formula	symmetry	system	theory	remark	result	experimental value
CdI2-type SiS2	-	-	HSE06@PBE	-	calculated smallest direct gap 2.842 eV	-
ordered Ga0.5Al0.5Sb	No. 115	-	PBE	-	calculated smallest direct gap 0.367 eV	-
LuTaS2Se2	-	two-dimensional crystal, -0.5% in-plane biaxial strain	RPBE	doubtful	work function 5.61 eV	-
Al4TeSeP2	No. 42	at a pressure of 1.5 GPa	PET-OMat-S (machine-learned potential)	-	volume 21.1 Å³/atom	-
YSc4AlN6	P4mm	-	MACE-MPA-0 (machine-learned potential)	without LO-TO splitting	highest zone-center phonon frequency 699 cm-1	-
BiSbO4	No. 65	+2.4% strain applied along the [001] axis	PBE	-	longest distance from Sb to its first shell of neighbours 2.124 Å; mean transverse strain -0.736 %	-
CuInAsCl	No. 24	-	PET-OMat-S (machine-learned potential)	-	volume 25.7 Å³/atom	-
Zn5Ge	No. 155	+1.5% (0001) biaxial strain	PBE	-	density of states within about 0.2 eV of the Fermi level 0.258 states/eV per atom; mean in-plane stress, positive in tension 1.578 GPa	-
ScZn2Ge2	No. 139	-	SevenNet-0 (machine-learned potential)	-	volume 17.6 Å³/atom	-
HfTi3O8	C222	-	mBJ	doubtful	hole mass (harmonic mean over directions) 2.961 m_e	-
TaMoN	No. 160	-	PET-OMAD-S (machine-learned potential)	-	bulk modulus 292 GPa	-
C	No. 227	+1% (001) biaxial strain	PBE+D3(BJ)	without LO-TO splitting	highest zone-center phonon frequency 1289 cm-1	unstrained C (diamond, Fd-3m): highest zone-centre phonon 1332 cm⁻¹ (single crystal, Raman)
ordered W0.25Mo0.75Te2	No. 25	-	PBE	doubtful	hole mass (harmonic mean over directions) 1.438 m_e	-
MgGeN2	No. 156	at a pressure of 8 GPa	GW (G₀W₀@PBE)	-	calculated band gap 1.72 eV	MgGeN2 (Pna21): band gap 4.28 eV (film, optical transmittance)
ordered W0.75Mo0.25S2	No. 187	-	LDA	doubtful	mean electron effective mass 0.65 m_e	-
GeSi3O8	C2	-2.4% biaxial strain in the (100) plane, other dimensions held	PBEsol	-	energy relative to the unstrained cell 3.039 meV/atom; mean in-plane stress, positive in tension -1.003 GPa	-
Ga2NP	No. 26	-	PET-MAD-S 1.6 (machine-learned potential)	-	formation energy -0.41 eV/atom	-
LiCl	No. 186	-	PBE+D3	-	calculated smallest direct gap 5.999 eV	LiCl (Fm-3m): band gap 9.4 eV
ordered Sn0.5Si0.5	No. 24	-	SCAN	doubtful: it includes the strain energy of another functional's geometry	energy relative to the Pmma order -30.47 meV/atom	-
ordered Sn0.5Ge0.25Si0.25	No. 115	+1% (001) biaxial strain	PBEsol	-	volume 28.0 Å³/atom	-
YPbPS	P4/mmm	-1.2% biaxial strain in the (001) plane	PBE	-	lowest optical phonon at the zone centre (negative if imaginary) 62.09 cm⁻¹	-
NaNi5F12	No. 65	-	r2SCAN	-	largest spin moment on one atom 1.960 μB	-
Nb2S5	No. 59	-	PBEsol	-	volume 27.0 Å³/atom	-
Re3N	No. 187	+3% (11-20) biaxial strain	PBE+SOC	-	density of states within about 0.2 eV of the Fermi level 0.491 states/eV per atom; mean Fermi velocity 5.306 10⁵ m/s	-
WMoCuAl5	No. 123	-	EAM (force field)	-	volume 16.1 Å³/atom	-
Pb2HfTiO6	No. 123	-	SevenNet-l3i5 (machine-learned potential)	-	volume 13.5 Å³/atom	-
PtSbTe3	R-3m	-	vdW-DF2	-	formation energy -0.08 eV/atom	-
FeCo2Pd	No. 47	-	EAM (force field)	-	bulk modulus 167 GPa	-
ordered In0.5Ga1.5O3	No. 8	-	PBE	-	calculated band gap 1.76 eV	In0.5Ga1.5O3 (alloy): band gap 4.55 eV (PLD film)
PdSe2	No. 205	-1.5% (110) biaxial strain	r2SCAN	-	density 7.312 g/cm³; mean distance to the nearest neighbour 2.454 Å; shortest distance from Pd to its first shell of neighbours 2.574 Å; longest distance from Pd to its first shell of neighbours 2.666 Å; strain normal to the (110) plane 2.065 %	unstrained PdSe2 (distorted pyrite-type orthorhombic, Pbca): density 6.77 g/cm³
TaNb2AsP2	Cm	-	PBE	-	calculated band gap 0.00 eV	-
FeNbSe4	No. 10	-	PBEsol	-	density of states within about 0.2 eV of the Fermi level 0.653 states/eV per atom; largest spin moment on one atom 0.001 μB	-